{"compound": "S4Se2Zr3", "system": "2D slab", "method": "rSCAN", "electron affinity (EA) [eV]": 5.3}
{"compound": "BrH5K2Os", "space_group": "I4mm", "method": "PBEsol", "remark": "not the ground state", "largest local spin magnetic moment μ_spin [μB]": 1.177}
{"compound": "Ge2SiSn", "space_group": "P-4m2", "method": "r²SCAN", "remark": "without LO-TO splitting", "ω_max(Γ) [1/cm]": 380}
{"compound": "Al2InN3", "space_group": "P6_3mc", "system": "+3.38% shear, axes [1-100] and [0001]", "method": "r²SCAN", "computed minimum direct band gap [eV]": 1.708}
{"compound": "Ge3Sn", "space_group": "P6_3mc", "system": "uniaxial strain ∥ [0001]: +3%", "method": "PBE", "density of states N(E) averaged over approximately EF ± 0.2 eV [states/eV per atom]": 0.081, "E_strained − E_unstrained [meV/atom]": 7.610, "uniaxial stress (+ tensile, − compressive) [GPa]": 3.018}
{"compound": "La2O6TiY", "space_group": "P3m1", "method": "PBEsol", "ρ_calc [g/cm³]": 6.172, "average nearest-neighbor distance ⟨dNN⟩ [Å]": 2.229, "unit-cell parameter a [Å]": 3.720, "cell parameter along the c axis [Å]": 11.46, "average nearest-neighbor distance at the 4-coordinate Ti site [Å]": 2.108}
{"compound": "CO8SiSn2", "space_group": "Cmmm", "method": "MACE-MPA-0 (machine-learned potential)", "lowest zone-center optical phonon frequency (negative if imaginary) [1/cm]": -93.68}
{"compound": "O4TiZr", "space_group": "Cmmm", "method": "LAK", "remark": "doubtful: it includes the strain energy of another functional's geometry", "E_form [eV/atom]": -3.5, "measured": "O4TiZr (alloy, Pbcn): formation enthalpy = -2024 kJ/mol (298.15 K, oxide-melt solution calorimetry)"}
{"compound": "Br6K2Se", "space_group": "Fm-3m", "system": "uniaxial strain ∥ [111]: -1%", "method": "r²SCAN", "remark": "doubtful", "harmonic mean of the directional hole effective masses [m_e]": 1.065}
{"compound": "HfZrS4", "space_group": "P-4m2", "method": "PBE", "harmonic mean of the directional hole effective masses [m_e]": 0.395}
{"compound": "HfSnTe4", "space_group": "Imma", "method": "r²SCAN", "atomic volume [Å3/atom]": 33}
{"compound": "GeNi4Sn", "space_group": "P-6m2", "system": "under 5 GPa pressure", "method": "PBEsol", "density of states N(E) averaged over approximately EF ± 0.2 eV [states/eV per atom]": 0.590}
{"compound": "HfO4Ti", "space_group": "Pmmn", "system": "under 15 GPa pressure", "method": "PET-MAD-S 1.6 (machine-learned potential)", "atomic volume [Å3/atom]": 10}
{"compound": "δ-H2Ti", "space_group": "Fm-3m", "system": "uniaxial strain ∥ [111]: -1.2%", "method": "PET-MAD-S 1.6 (machine-learned potential)", "E_strained − E_unstrained [meV/atom]": 0.322, "uniaxial stress (+ tensile, − compressive) [GPa]": -1.184}
{"compound": "GaAlNAs", "space_group": "Pmm2", "system": "+1.5% uniaxial strain along [100]", "method": "r²SCAN", "E_strained − E_unstrained [meV/atom]": 1.695, "uniaxial stress (+ tensile, − compressive) [GPa]": 2.380}
{"compound": "CN3Ti4", "space_group": "Cmmm", "system": "+1.6% isotropic strain within the (010) plane", "method": "PBE", "computed band gap Eg [eV]": 0.0}